First-principles data

DFT (LDA) run on MgHgZn2O4 [P3m1] finished: E_f = -1.65 eV/atom
DFT (LDA) run on Pb3S2Se [P-3m1], +0.8% biaxial strain in the (0001) plane finished: ε_⊥ (normal to the (0001) plane) = -0.853 %
DFT-r2SCAN run on AgFeC2O6 [R-3], -3% uniaxial strain along [0001] (remark: not the ground state) finished: net magnetization = 0.50 μ_B/atom
rVV10 run on pre-perovskite O3PbTi [I4/m] finished: calculated electronic band gap = 2.36 eV
DFT-r2SCAN run on NbSe2, 2D form, in-plane ε_xx = ε_yy = +1.2% finished: minimum optical phonon frequency ω_min at the Γ point (imaginary modes negative) = 126.1 cm⁻¹
PBE+D3(BJ) run on MoN [I4/mmm] finished: average volume per atom = 11.5 Å³/atom [experiment: MoN (P63mc): volume 10.01 Å³/atom (diffraction)]
PBE+D3(BJ) run on WMoS4 [Pm] finished: average volume per atom = 17.3 Å³/atom
DFT-PBE run on B4N3P [P-43m] finished: K_0 = 278 GPa
PBE+D3 run on ordered AlAs0.5Sb0.5 [R3m], biaxial ε_∥ = +0.8%, (0001) plane finished: average electron effective mass = 0.09 m_0
EAM (force field) run on γ-AlTi [P4/mmm], -2% [100] uniaxial strain (remark: without LO-TO splitting) finished: highest phonon wavenumber at q = 0 (without LO–TO splitting) = 414 cm⁻¹
rev-vdW-DF2 run on ScAlN2 [R-3m], R-3m order with 38% unlike pairs (remark: doubtful: it includes the strain energy of another functional's geometry) finished: ΔE relative to the R-3m ordered structure (25% unlike pairs) = -1.395 meV per atom
SCAN run on AlAs2CuPb [Pmmm] finished: density of electronic states g(E) within roughly 0.2 eV on either side of the Fermi level = 0.341 states/eV per atom